Computed values

r²SCAN-L gives ScTa2Al4 in I4/mmm, #139 an average DOS within approximately ±0.4 eV of the Fermi level of 0.461 states/eV per atom.
r²SCAN+SOC gives Au8CdCu5Zn2 in Cm, #8 (dopants on nearby sites) an average DOS within approximately ±0.4 eV of the Fermi level of 0.296 states/eV per atom.
PBEsol gives a v_C⁰ center (next to 6 Hf) in Hf2Nb2VC5 in R-3m, #166 (supercell of 40 atoms) an average DOS within approximately ±0.4 eV of the Fermi level of 0.375 states/eV per atom.
PBEsol predicts that a neutral Ir vacancy in Ti2IrCo2PtAl2 in P-4m2 (32-atom cell) has an average DOS within approximately ±0.4 eV of the Fermi level of 0.646 states/eV per atom, a spin polarisation near the Fermi level of 12.80 %, a total spin moment per cell of 6.043 μ_B and a max. atomic spin moment ms of 1.085 μ_B.
HSE06 gives CuNiIrS4 in Imma, #74 an average DOS within approximately ±0.4 eV of the Fermi level of 0.215 states/eV per atom.
HSE06 gives a V_O⁰ center (next to 1 Cr, 1 Mn and 1 W) in MnCr2WO8 in Cmmm, #65 (supercell of 24 atoms) (remark: not the ground state) an average DOS within approximately ±0.4 eV of the Fermi level of 0.000 states/eV per atom, a total spin moment per cell of 18 μ_B and a max. atomic spin moment ms of 3.435 μ_B.
PBEsol gives an Au_Rh center (site 2 of 2) in HfNbRh6 in P-6m2, #187 (sublattice concentration 1/18) an average DOS within approximately ±0.4 eV of the Fermi level of 0.803 states/eV per atom.
r2SCAN predicts that a V_Ga⁰ center in LaCuZnGa2 in I-4m2, #119 (supercell of 25 atoms) has an average DOS within approximately ±0.4 eV of the Fermi level of 0.497 states/eV per atom.
PBEsol gives Cd substituting for In in InGa3N2Sb2 in C2 (1 in 4) an average DOS within approximately ±0.4 eV of the Fermi level of 0.210 states/eV per atom.
PBEsol gives a Co_Ru center (13-fold site) in MoRu3Si2 in P4/mmm, #123 (sublattice concentration 1/12) an average DOS within approximately ±0.4 eV of the Fermi level of 0.446 states/eV per atom.
r2SCAN gives MgScTiS4 in Imma, #74 an average DOS within approximately ±0.4 eV of the Fermi level of 0.250 states/eV per atom, a spin polarisation near the Fermi level of 93.97 % and a max. atomic spin moment ms of 0.841 μ_B.
PBEsol gives a neutral Cu-on-Ir antisite in Mg4IrCu3 in P4/mmm (32-atom cell) an average DOS within approximately ±0.4 eV of the Fermi level of 0.352 states/eV per atom.
HSE06 gives a Cl_C center in Ni3InC in R-3m, #166 (sublattice concentration 1/7) an average DOS within approximately ±0.4 eV of the Fermi level of 0.259 states/eV per atom.
HSE06 predicts that Sc4Ge3 in I-43d, #220 has an average DOS within approximately ±0.4 eV of the Fermi level of 0.402 states/eV per atom, an arithmetic mean of the Voigt and Reuss shear moduli of 57.25 GPa, a Young's modulus E in the Hill approximation of 141.2 GPa, an elastic stiffness constant C11 of 187.2 GPa, an elastic stiffness constant C12 of 38.77 GPa and an elastic stiffness constant C44 of 48.08 GPa.
r²SCAN+D3(BJ) predicts that a V_Pt⁰ center (next to 2 Ag and 8 Pt) in Pt8Ag in I4/mmm, #139 (supercell of 27 atoms) has an average DOS within approximately ±0.4 eV of the Fermi level of 0.990 states/eV per atom.
PBEsol predicts that a neutral Pt-on-Hf antisite in Hf2Pt9Bi in P4/mmm (24-atom cell) has an average DOS within approximately ±0.4 eV of the Fermi level of 0.611 states/eV per atom.
HSEsol gives a Pd_Si center in epsilon-FeSi-type NiSi (sublattice concentration 1/16) an average DOS within approximately ±0.4 eV of the Fermi level of 0.201 states/eV per atom.
r2SCAN predicts that Au2Ag7 in P-31m, #162 (remark: doubtful) has an average DOS within approximately ±0.4 eV of the Fermi level of 0.279 states/eV per atom.
PBEsol gives antiperovskite Ti3AlC an average DOS within approximately ±0.4 eV of the Fermi level of 0.655 states/eV per atom, an arithmetic mean of the Voigt and Reuss shear moduli of 108.2 GPa, a Young's modulus E in the Hill approximation of 265.9 GPa, an elastic stiffness constant C11 of 346.9 GPa, an elastic stiffness constant C12 of 71.94 GPa and an elastic stiffness constant C44 of 92.13 GPa. In experiments on it, the shear modulus is 83.4 GPa (powder) and the Young's modulus is 208.9 GPa (powder).
PBEsol predicts that a neutral Cu vacancy in Ba4Cu3O6Se in Im-3m (28-atom cell) (remark: doubtful: the average over energy may be far from the value at the Fermi level itself, and can even change the other way) has an average DOS within approximately ±0.4 eV of the Fermi level of 0.465 states/eV per atom.
GFN1-xTB (tight binding) predicts that Si2CGe in Pmm2, #25 has an average DOS within approximately ±0.4 eV of the Fermi level of 0.097 states/eV per atom.
PBEsol predicts that a S_Se center in Pd3Tl2Se2 in R-3m, #166 (sublattice concentration 1/8) has an average DOS within approximately ±0.4 eV of the Fermi level of 0.506 states/eV per atom.
optPBE-vdW predicts that a Cu_Co center (next to 2 Co, 2 Fe, 6 Ni and 2 Pt) in FeCo3PtNi3 in P2/m, #10 (sublattice concentration 1/12) has an average DOS within approximately ±0.4 eV of the Fermi level of 1.109 states/eV per atom, a spin polarisation near the Fermi level of -50.82 %, a total spin moment per cell of 37.3 μ_B and a max. atomic spin moment ms of 2.695 μ_B.
MS-PBEl gives a Mo_Hf center in hexagonal HfB2 (sublattice concentration 1/8) an average DOS within approximately ±0.4 eV of the Fermi level of 0.158 states/eV per atom.